{"compound": "Sr3HfMn2O9", "space_group": "P4mm, no. 99", "method": "DFT-r2SCAN", "cell parameter a [angstrom]": 3.950, "unit cell dimension c [angstrom]": 11.59, "ρ [g/cm³]": 6.384, "nearest-neighbor distance averaged over all atoms [angstrom]": 2.079, "minimum first-shell distance around Sr [angstrom]": 2.684, "maximum first-shell Sr–neighbour separation r_max [angstrom]": 2.886}
{"compound": "Fe2Ni3", "space_group": "R-3m", "system": "-0.75% biaxial strain in the (0001) plane", "method": "DFT-PBEsol", "cell parameter a [angstrom]": 2.448, "unit cell dimension c [angstrom]": 30.60, "ρ [g/cm³]": 9.023, "nearest-neighbor distance averaged over all atoms [angstrom]": 2.448, "minimum first-shell distance around Ni [angstrom]": 2.448, "maximum first-shell Ni–neighbour separation r_max [angstrom]": 2.469}
{"compound": "HfSnO4", "space_group": "P-3m1, no. 164", "system": "-1% biaxial strain in the (0001) plane", "method": "PBE+D3(BJ)", "cell parameter a [angstrom]": 3.192, "unit cell dimension c [angstrom]": 9.257, "ρ [g/cm³]": 7.341, "nearest-neighbor distance averaged over all atoms [angstrom]": 2.099, "minimum first-shell distance around Sn [angstrom]": 2.109, "maximum first-shell Sn–neighbour separation r_max [angstrom]": 2.109}
{"compound": "Hf4SO7", "space_group": "P1, no. 1", "system": "+1% uniaxial strain along [010]", "method": "DFT (LDA)", "cell parameter a [angstrom]": 5.094, "length of lattice vector b [angstrom]": 5.199, "unit cell dimension c [angstrom]": 5.301, "ρ [g/cm³]": 10.30, "nearest-neighbor distance averaged over all atoms [angstrom]": 2.089, "minimum first-shell distance around Hf [angstrom]": 1.994}
{"compound": "B31 rhodium germanide", "system": "+0.8% uniaxial strain along [100]", "experimental value": "RhGe (orthorhombic MnP-type, Pnma): a = 5.704, b = 3.215, c = 6.504 Å (Pnma setting, single crystal X-ray diffraction, on the paper's own axes); unstrained RhGe (Pnma): density = 9.7 g/cm³ (calculated from X-ray cell)", "method": "DFT-r2SCAN", "cell parameter a [angstrom]": 5.705, "length of lattice vector b [angstrom]": 3.294, "unit cell dimension c [angstrom]": 6.439, "ρ [g/cm³]": 9.635, "nearest-neighbor distance averaged over all atoms [angstrom]": 2.476, "minimum first-shell distance around Ge [angstrom]": 2.476}
{"compound": "Ge3Si5", "space_group": "Pm", "method": "DFT-PBE", "cell parameter a [angstrom]": 6.800, "length of lattice vector b [angstrom]": 3.929, "unit cell dimension c [angstrom]": 12.97, "ρ [g/cm³]": 3.435, "nearest-neighbor distance averaged over all atoms [angstrom]": 2.398, "cell angle beta (conventional cell) [degrees]": 90.01}
{"compound": "Mn6RuPdN2", "space_group": "P4/mmm, no. 123", "system": "-0.75% biaxial strain in the (001) plane", "method": "DFT-PBE", "remark": "doubtful", "cell parameter a [angstrom]": 3.849, "unit cell dimension c [angstrom]": 7.807, "ρ [g/cm³]": 8.113, "nearest-neighbor distance averaged over all atoms [angstrom]": 2.084, "minimum first-shell distance around Mn [angstrom]": 1.932, "maximum first-shell Mn–neighbour separation r_max [angstrom]": 1.952}
{"compound": "ordered Ga0.5Al0.5Sb", "space_group": "R3m, no. 160", "method": "DFT-PBEsol", "cell parameter a [angstrom]": 4.344, "unit cell dimension c [angstrom]": 21.27, "ρ [g/cm³]": 4.876, "nearest-neighbor distance averaged over all atoms [angstrom]": 2.655, "minimum first-shell distance around Al [angstrom]": 2.662, "maximum first-shell Al–neighbour separation r_max [angstrom]": 2.672}
{"compound": "HfNb2VO8", "space_group": "Cmmm, no. 65", "system": "-0.8% uniaxial strain along [001]", "method": "DFT-PBEsol", "cell parameter a [angstrom]": 6.675, "length of lattice vector b [angstrom]": 6.776, "unit cell dimension c [angstrom]": 6.028, "ρ [g/cm³]": 6.618, "nearest-neighbor distance averaged over all atoms [angstrom]": 2.002, "minimum first-shell distance around O [angstrom]": 1.979}
{"compound": "W3Pt", "space_group": "Cmmm, no. 65", "system": "at 4.5 GPa", "method": "DFT-r2SCAN", "cell parameter a [angstrom]": 3.312, "length of lattice vector b [angstrom]": 4.286, "unit cell dimension c [angstrom]": 8.749, "ρ [g/cm³]": 19.96, "nearest-neighbor distance averaged over all atoms [angstrom]": 2.709, "average of the 14 shortest interatomic distances from the Pt site [angstrom]": 2.892}
{"compound": "SnGe2SeTe2", "space_group": "P3m1, no. 156", "method": "DFT (LDA)", "cell parameter a [angstrom]": 4.149, "unit cell dimension c [angstrom]": 10.35, "ρ [g/cm³]": 6.437, "nearest-neighbor distance averaged over all atoms [angstrom]": 2.831, "minimum first-shell distance around Sn [angstrom]": 2.827, "maximum first-shell Sn–neighbour separation r_max [angstrom]": 2.827}
{"compound": "Sr3ZrHfTiO9", "space_group": "Amm2, no. 38", "method": "DFT-r2SCAN", "cell parameter a [angstrom]": 4.065, "length of lattice vector b [angstrom]": 5.733, "unit cell dimension c [angstrom]": 17.25, "ρ [g/cm³]": 5.987, "nearest-neighbor distance averaged over all atoms [angstrom]": 2.134, "minimum first-shell distance around Sr [angstrom]": 2.656}
{"compound": "SnSi2GeO8", "space_group": "C2, no. 5", "method": "DFT-r2SCAN", "cell parameter a [angstrom]": 7.113, "length of lattice vector b [angstrom]": 7.089, "unit cell dimension c [angstrom]": 7.184, "ρ [g/cm³]": 3.443, "nearest-neighbor distance averaged over all atoms [angstrom]": 1.660, "cell angle beta (conventional cell) [degrees]": 90.11}
{"compound": "Ag2Cu3NiIn2", "space_group": "R3m, no. 160", "system": "at 3 GPa", "method": "DFT-PBE", "cell parameter a [angstrom]": 4.413, "unit cell dimension c [angstrom]": 21.88, "ρ [g/cm³]": 9.377, "nearest-neighbor distance averaged over all atoms [angstrom]": 2.620, "mean radius of the first coordination shell around the indium site [angstrom]": 2.795}
{"compound": "fcc Ir", "space_group": "Fm-3m", "system": "at 4 GPa", "experimental value": "Ir (Fm-3m) at ambient pressure: a = 3.839 Å (293 K); Ir (fcc, Fm-3m) at ambient pressure: density = 22420 kg/m³ (290 K)", "method": "DFT-r2SCAN", "cell parameter a [angstrom]": 3.839, "ρ [g/cm³]": 22.56, "nearest-neighbor distance averaged over all atoms [angstrom]": 2.715, "minimum first-shell distance around Ir [angstrom]": 2.715, "maximum first-shell Ir–neighbour separation r_max [angstrom]": 2.715, "relative change in volume ΔV/V_0 [%]": -1.026}
{"compound": "Pb2AsI", "space_group": "Amm2, no. 38", "system": "at 1 GPa", "method": "rev-vdW-DF2", "cell parameter a [angstrom]": 4.545, "length of lattice vector b [angstrom]": 4.458, "unit cell dimension c [angstrom]": 12.56, "ρ [g/cm³]": 8.043, "nearest-neighbor distance averaged over all atoms [angstrom]": 2.946, "minimum first-shell distance around Pb [angstrom]": 2.689}
{"compound": "R-phase bismuth ferrite", "system": "-2% uniaxial strain along [0001]", "experimental value": "unstrained BiFeO3 (R3c): density = 8.31 g/cm³ (polycrystal, pycnometer); unstrained BiFeO3 (rhombohedral perovskite, R3c): a = 5.581, c = 13.876 Å (298 K)", "method": "DFT-PBEsol", "cell parameter a [angstrom]": 5.565, "unit cell dimension c [angstrom]": 13.36, "ρ [g/cm³]": 8.699, "nearest-neighbor distance averaged over all atoms [angstrom]": 2.012, "minimum first-shell distance around O [angstrom]": 1.937, "maximum first-shell O–neighbour separation r_max [angstrom]": 2.429}
{"compound": "SnSiWO6", "space_group": "R3, no. 146", "system": "+1.5% uniaxial strain along [0001]", "method": "DFT-PBE", "cell parameter a [angstrom]": 5.462, "unit cell dimension c [angstrom]": 14.05, "ρ [g/cm³]": 5.854, "nearest-neighbor distance averaged over all atoms [angstrom]": 1.860, "minimum first-shell distance around O [angstrom]": 1.804, "maximum first-shell O–neighbour separation r_max [angstrom]": 1.871}
{"compound": "Mn", "space_group": "Fm-3m", "system": "at 4 GPa", "experimental value": "Mn (cubic (complex), I-43m) at ambient pressure: density = 7.44 g/cm³ (295 K)", "method": "DFT-PBE", "remark": "doubtful", "cell parameter a [angstrom]": 3.492, "ρ [g/cm³]": 8.566, "nearest-neighbor distance averaged over all atoms [angstrom]": 2.470, "minimum first-shell distance around Mn [angstrom]": 2.470, "maximum first-shell Mn–neighbour separation r_max [angstrom]": 2.470, "relative change in volume ΔV/V_0 [%]": -1.354}
{"compound": "Zr2SnPtS8", "space_group": "C2/m, no. 12", "system": "+2.4% biaxial strain in the (100) plane", "method": "DFT-PBE", "cell parameter a [angstrom]": 12.17, "length of lattice vector b [angstrom]": 7.547, "unit cell dimension c [angstrom]": 7.521, "ρ [g/cm³]": 4.376, "nearest-neighbor distance averaged over all atoms [angstrom]": 2.497, "minimum first-shell distance around Sn [angstrom]": 2.596}
{"compound": "VCuBr2F", "space_group": "P2/m, no. 10", "system": "at 2.5 GPa", "method": "DFT-r2SCAN", "cell parameter a [angstrom]": 3.982, "length of lattice vector b [angstrom]": 3.580, "unit cell dimension c [angstrom]": 7.044, "ρ [g/cm³]": 5.007, "nearest-neighbor distance averaged over all atoms [angstrom]": 2.312, "minimum first-shell distance around Cu [angstrom]": 2.525}
{"compound": "AgCuAl2", "space_group": "R3m, no. 160", "method": "DFT-PBE", "cell parameter a [angstrom]": 2.889, "unit cell dimension c [angstrom]": 25.87, "ρ [g/cm³]": 6.003, "nearest-neighbor distance averaged over all atoms [angstrom]": 2.662}
{"compound": "Mg8Ni4B", "space_group": "Fd-3m, no. 227", "method": "DFT-PBE", "cell parameter a [angstrom]": 11.91}
{"compound": "ZrSn4S8Se2", "space_group": "P3m1, no. 156", "method": "rev-vdW-DF2", "cell parameter a [angstrom]": 3.715, "unit cell dimension c [angstrom]": 29.55, "ρ [g/cm³]": 4.611, "nearest-neighbor distance averaged over all atoms [angstrom]": 2.612}
{"compound": "spinel magnesium ferrite", "experimental value": "a = 8.36 Å (spinel, 298 K)", "method": "PBE+U", "cell parameter a [angstrom]": 8.537}
{"compound": "CoPd4Al2", "space_group": "Pnma, no. 62", "method": "DFT-PBE", "cell parameter a [angstrom]": 5.345, "length of lattice vector b [angstrom]": 4.062, "unit cell dimension c [angstrom]": 18.38}
{"compound": "beta-manganese pyrovanadate", "system": "+1.5% uniaxial strain along [100]", "experimental value": "Mn2V2O7 (beta, monoclinic, C2/m): a = 6.713, b = 8.725, c = 4.969 Å (diffraction, on the paper's own axes); unstrained Mn2V2O7 (thortveitite type, C2/m): density = 3.8 g/cm³ (X-ray)", "method": "DFT-r2SCAN", "cell parameter a [angstrom]": 6.486, "length of lattice vector b [angstrom]": 8.682, "unit cell dimension c [angstrom]": 4.992, "ρ [g/cm³]": 3.916, "nearest-neighbor distance averaged over all atoms [angstrom]": 1.792, "minimum first-shell distance around Mn [angstrom]": 2.063}
{"compound": "Ge3Si3N8", "space_group": "Cc", "system": "+1% biaxial strain in the (001) plane", "method": "DFT-PBEsol", "cell parameter a [angstrom]": 8.093, "length of lattice vector b [angstrom]": 14.01, "unit cell dimension c [angstrom]": 5.742, "ρ [g/cm³]": 4.226, "nearest-neighbor distance averaged over all atoms [angstrom]": 1.766, "minimum first-shell distance around N [angstrom]": 1.733}
{"compound": "cubic titanium disulfide", "space_group": "Fd-3m, no. 227", "system": "at 4 GPa", "experimental value": "TiS2 (C6, P-3m1) at ambient pressure: density = 3.27 g/cm³", "method": "DFT-PBE", "cell parameter a [angstrom]": 9.586, "ρ [g/cm³]": 3.377, "nearest-neighbor distance averaged over all atoms [angstrom]": 2.410, "minimum first-shell distance around S [angstrom]": 2.410, "maximum first-shell S–neighbour separation r_max [angstrom]": 2.410, "relative change in volume ΔV/V_0 [%]": -6.952}
{"compound": "Pt5Ni3", "space_group": "Cmm2", "system": "-1% biaxial strain in the (100) plane", "method": "DFT-PBE", "cell parameter a [angstrom]": 5.504, "length of lattice vector b [angstrom]": 7.544, "unit cell dimension c [angstrom]": 5.372, "ρ [g/cm³]": 17.15, "nearest-neighbor distance averaged over all atoms [angstrom]": 2.605, "minimum first-shell distance around Ni [angstrom]": 2.560}
{"compound": "Ba2TiVO6", "space_group": "P4/mmm, no. 123", "method": "DFT-PBE", "cell parameter a [angstrom]": 5.649, "unit cell dimension c [angstrom]": 3.982, "ρ [g/cm³]": 6.135, "nearest-neighbor distance averaged over all atoms [angstrom]": 2.148}
{"compound": "B2NP", "space_group": "R3m, no. 160", "system": "-1% biaxial strain in the (0001) plane", "method": "DFT (LDA)", "cell parameter a [angstrom]": 2.847, "unit cell dimension c [angstrom]": 14.38, "ρ [g/cm³]": 3.287, "nearest-neighbor distance averaged over all atoms [angstrom]": 1.666, "minimum first-shell distance around P [angstrom]": 1.827, "maximum first-shell P–neighbour separation r_max [angstrom]": 1.954}